Simulation summary

Calculations on cubic V₄GaS₈ with r2SCAN meta-GGA yield a density of states within about 0.4 eV of the Fermi level of 0.205 states/eV per atom, a spin polarisation near the Fermi level of -64.99 % and a largest spin moment on one atom of 1.289 μB. As measured, V4GaS8 (R3m) has an ordered moment of 0.3 μB (for V, the larger of two sites' moments, at 1.5 K, by neutron diffraction, on a powder).
Calculations on molybdenum at the tantalum position (Mo_Ta) (6-fold site) in titanium tantalum aluminum carbide (Ti₃Ta₃Al₂C₄) (P-3m1) (on 1 of 12 sublattice sites) with GGA-PBE yield a density of states within about 0.4 eV of the Fermi level of 0.300 states/eV per atom.
With GGA-PBE, we obtain for neutral antisite nickel on the cobalt sublattice (Ni_Co) in intermetallic CoNiCu₄ (R-3m) (24-site supercell) a density of states within about 0.4 eV of the Fermi level of 0.985 states/eV per atom, a spin polarisation near the Fermi level of -35.65 %, a net spin moment of the cell of 5.431 μB and a largest spin moment on one atom of 1.637 μB.
Calculations on Ti2NbVO8 (C222) with WC yield a density of states within about 0.4 eV of the Fermi level of 0.372 states/eV per atom, a spin polarisation near the Fermi level of 78.63 %, a largest spin moment on one atom of 1.531 μB and an energy of mixing from TiVO4 and TiNbO4 in the P21 structure of -34.77 meV/atom.